| formula | symmetry | system | theory | remark | result | experiment |
|---|---|---|---|---|---|---|
| SnSi₆Ge₇ | R3 | - | vdW-DF2 | - | hole effective mass m_h* harmonically averaged over directions 0.125 mₑ | - |
| MgZn5O6 | P3m1 | - | PET-MAD-S 1.6 (machine-learned potential) | - | V/N 11.8 Å3/atom | - |
| GaBNP | P3m1 | - | GGA-PBEsol | - | a-axis lattice constant 3.179 Å; c 5.350 Å; density 4.452 g/cm^3; average nearest-neighbor distance 1.773 Å | - |
| ZnAuCu intermetallic | Imma | - | LDA | - | near-Fermi-level density of states (DOS, window half-width ≈ 0.2 eV) 0.327 states/eV per atom | - |
| anatase-type stannic oxide | I4₁/amd | - | GGA-PBE | - | lowest zone-center optical phonon frequency (negative if imaginary) 141.3 1/cm | - |
| NbSeTe | - | sheet, -2% biaxial strain in its plane | GGA-PBE | - | electron work function 4.75 eV | - |
| Ge4NBr4Cl | - | sheet | HSE06@PBE | - | computed band gap 3.00 eV | - |
| Ge₆SSe₂Te₃ | C2/m | - | GGA-PBEsol | doubtful: the gap is so narrow that the bands may be inverted | hole effective mass m_h* harmonically averaged over directions 0.041 mₑ | - |
| CoSrCO₂ | P4/mmm | - | GGA-PBE | - | total magnetic moment per atom 0.15 μB per atom | - |
| Nb₅TaAs₃P₃ | Cm | shear strain of +1.2% between the [010] and [001] directions | r²SCAN | - | computed band gap 0.00 eV | - |
| Pb₃HfNb₂O₉ (lead hafnium niobium oxide) | Cmmm | - | WC | - | V/N 13.5 Å3/atom | - |
| ScZnAlO4 | R3m | +1% biaxial strain in the (0001) plane | GGA-PBEsol | - | (0001) out-of-plane strain -0.867 % | - |
| Ga₄AlSb₅ (gallium aluminum antimonide) | I4̄ | - | GGA-PBE | - | a-axis lattice constant 9.832 Å; c 6.217 Å; density 5.055 g/cm^3; average nearest-neighbor distance 2.691 Å | - |
| W2TiRuO8 | Pm | +1.5% biaxial strain in the (001) plane | LDA | - | near-Fermi-level density of states (DOS, window half-width ≈ 0.4 eV) 0.448 states/eV per atom | - |
| ZrAgZnC2 | I-4m2 | - | MACE-MPA-0 (machine-learned potential) | without LO-TO splitting | highest optical phonon frequency at Γ 476 1/cm | - |
| HfWN₂ (hafnium tungsten nitride) | P6̄ | - | r²SCAN | - | V/N 11.5 Å3/atom | - |
| BaCaTi₂O₆ (barium calcium titanium oxide) | P4/mmm | uniaxially strained by +1% along [110] | B3LYP | - | computed E_g^dir 3.795 eV | - |
| L10 iron palladium | - | in the ferromagnetic phase | GGA-PBE | - | total magnetic moment per atom 1.62 μB per atom | Fe0.5Pd0.5 (alloy, Fm-3m): saturation moment per atom 1.604 μB |
| ScSbSeTe2 | R3m | -2% biaxial strain in the (0001) plane | vdW-DF-cx | doubtful | near-Fermi-level density of states (DOS, window half-width ≈ 0.2 eV) 0.032 states/eV per atom | - |
| Ta3Nb3Ga2 | Pmm2 | -1% uniaxial strain along [100] | GGA-PBEsol | - | V/N 16.8 Å3/atom | - |
| CsCl-type CdLu | - | - | GGA-PBEsol | - | density 10.12 g/cm^3; average nearest-neighbor distance 3.128 Å; a-axis lattice constant 3.612 Å; ⟨d⟩ from the Lu site to its 8 NNs 3.128 Å | a = 3.64 Å (CsCl type, 298 K) |
| Sc₆InN₇ (scandium indium nitride) | C2/m | - | GGA-PBEsol | - | density 5.045 g/cm^3; average nearest-neighbor distance 2.214 Å; a-axis lattice constant 13.86 Å; unit-cell parameter b 3.183 Å; c 7.774 Å; ∠(a, c) of the conventional cell 112.1 ° | - |
| BePbN2 | P-6m2 | - | LDA | doubtful; without LO-TO splitting | highest optical phonon frequency at Γ 798 1/cm | - |
| Cs₃SbAsCl₉ | P3m1 | - | PET-OMat-S (machine-learned potential) | - | V/N 34.5 Å3/atom | - |
| gallium(II) selenide | - | isolated sheet, lattice fixed to that of GaS | GGA-PBEsol | doubtful | electron affinity χ 3.64 eV | - |
| InGaS₂ (indium gallium sulfide) | P6̄m2 | - | PBE+D3(BJ) | - | hole effective mass m_h* harmonically averaged over directions 0.351 mₑ | - |
| HfZrTi2S8 | Cmm2 | - | HSE | doubtful: the step to a band edge, which was taken from another method's bands, may not hold here | computed E_g^dir 0.804 eV | - |
| TiZrSrBaO₆ | Pmm2 | - | SevenNet-l3i5 (machine-learned potential) | without LO-TO splitting | highest optical phonon frequency at Γ 750 1/cm | - |
| GaAlCO | R3m | under 5 GPa | r²SCAN | without LO-TO splitting | highest optical phonon frequency at Γ 741 1/cm | - |
| W₅MoN₆ (tungsten molybdenum nitride) | Imm2 | - | PET-OMAD-S (machine-learned potential) | - | polycrystalline shear modulus in the Voigt-Reuss-Hill approximation 115.9 GPa; Young's modulus E in the Hill approximation 313.4 GPa; Poisson's ratio ν_H in the Hill approximation 0.352; v_L (polycrystal) 5.802 km/s; polycrystalline transverse sound velocity 2.769 km/s; Debye temperature from elastic wave velocities 429.4 K | - |
| Ge3Si3N8 | C2 | - | SevenNet-l3i5 (machine-learned potential) | - | bulk modulus 211 GPa | - |
| HfV₂O₆ (hafnium vanadium oxide) | C2 | - | GGA-PBEsol | - | computed band gap 0.00 eV | - |